Computed values

| Formula | Symmetry | Method | Volume [Å³/atom] | experiment |
|---|---|---|---|---|
| LiFeRh2 | Fm-3m | PBE | 12.8 | - |
| Pb7Hg3S10 | C2/m | r2SCAN+rVV10 | 26.1 | - |
| (H3O)Cl3 | C2/m | r2SCAN+D4 | 18.7 | - |
| V4NF5 | I41/amd | r2SCAN+U | 12.1 | - |
| GdOF | I4/m | r2SCAN | 20.9 | - |
| CdAlBTe4 | I-4 | HSEsol | 27.6 | - |
| Ag4IrO4 | I422 | r2SCAN | 14.4 | - |
| NO2 | Im-3 | r2SCAN+D4 | 17.7 | NO2 (P21/c): volume = 13.54 Å³/atom (228 K, diffraction) |
| Li3Si | Cmmm | PBE | 15.8 | - |
| ZrI2 | P-1 | r2SCAN+D3 | 32.9 | ZrI2 (P21/m): volume = 31.61 Å³/atom (diffraction) |
| SrIBr | Pnma | vdW-DF3-opt2 | 32.6 | - |
| NaBeAs | P63/mmc | PBE | 19.1 | volume = 18.85 Å³/atom (diffraction) |
| CsGaSnTe4 | P2 | r2SCAN+rVV10 | 41.7 | - |
| La3InB | Pm-3m | r2SCAN | 30.6 | - |
| AgZn2BS4 | I-42m | r2SCANh | 17.9 | - |
| TiFe3Co8Al4 | P4/mmm | r2SCAN | 11.6 | - |
| monoclinic LiMnO2 | C2/m | r2SCAN+U+rVV10 | 9.1 | LiMnO2 (Pmmn): volume = 9.23 Å³/atom (diffraction) |
| BaCuGe | P63/mmc | PBE | 26.4 | - |
| CrVF4 | C2/m | r2SCAN | 12.6 | - |
| Pr2Co13B4 | P-6m2 | PBE | 11.5 | - |
| Pb2Sn3Te5 | R-3m | r2SCAN | 33.4 | - |
| LiSr2Mg | Pm-3m | r2SCAN | 38.0 | - |
| CsCu2Cl3 | Cmcm | r2SCAN+rVV10 | 24.7 | volume = 26.35 Å³/atom (diffraction) |
| MgV2O6 | I4/mmm | r2SCAN+U | 27.6 | MgV2O6 (C2/m): volume = 11.28 Å³/atom (diffraction) |